| formula | symmetry | case | functional | remark | result | experiment |
|---|---|---|---|---|---|---|
| ordered In₀.₁₂₅Ga₀.₁₂₅Al₀.₇₅Sb | Cm | - | BEEF-vdW | - | hole effective mass (harmonic mean over directions) 0.118 m0; formation energy referenced to the P3m1 phases of InAl₃Sb₄ and GaAl₃Sb₄ -0.084 meV per atom | - |
| MgIrZn | - | (110)-oriented film, about 9 Å thick, with indium in place of the outermost magnesium | r²SCAN-L | - | DOS near EF (about ±0.2 eV) 0.549 states/eV per atom | - |
| BaPtAuBiSb | P2₁/m | (010)-oriented surface, 9.6 Å thick | MVS | - | WF 3.79 eV | - |
| SnO₂ | Pnma | (001)-oriented surface, 11.3 Å thick | HSE06 | - | ionisation energy 9.32 eV | SnO2 (rutile, P42/mnm): ionisation energy 8.5 eV |
| RbLiSnBrCl5 | P1 | - | r²SCAN50 | - | computed band-gap energy 6.89 eV | - |
| ilmenite-type ZnSnO₃ | R-3 | Ca dopant on a Zn site, substitution level 1/8 | r²SCAN+SOC | doubtful: it includes the strain energy of another functional's geometry | substitutional energy -3.46 eV | - |
| tetragonal BaNi₂P₄ | - | - | SOGGA | - | average volume per atom 16.9 Å^3/atom | - |
| Nb₃AsSe₃ | P6₃/m | Sn dopant on an As site, substitution level 1/4 | PET-OMAD-S (machine-learned potential) | - | substitutional energy 1.79 eV | - |
| V₂Mo | Fd-3m | - | LDA | - | DOS near EF (about ±0.4 eV) 0.887 states/eV per atom | - |
| CsAgBr₂ | P4/nmm | (001)-oriented surface, 10.1 Å thick | LDA | - | electron affinity (EA) 3.50 eV | - |
| ordered CrGaSe₂.₅S₀.₅ | Cm | - | r²SCAN+rVV10 | - | heat of formation -0.80 eV/atom | - |
| Au₂AgZn | P4/mmm | neutral N in an interstitial position, 32-atom host supercell, chemical potentials taken from the elemental phases | PBEsol | - | energy of formation 2.83 eV | - |
| TiPd3 | I4/mmm | - | rev-vdW-DF2 | - | DOS near EF (about ±0.4 eV) 0.647 states/eV per atom | - |
| Sr₂SnSb₂ | P4/mbm | neutral Sn vacancy, 30-atom host supercell | OFR2 | - | DOS near EF (about ±0.4 eV) 0.438 states/eV per atom | - |
| Cd2HgSSe2 | Cmc21 | (010) surface, 11.0 Å film | HSE06 | - | surface energy σ 0.24 J/m2 | - |
| CaCd3O2S2 | Pmm2 | - | HSE06 | - | average volume per atom 17.9 Å^3/atom | - |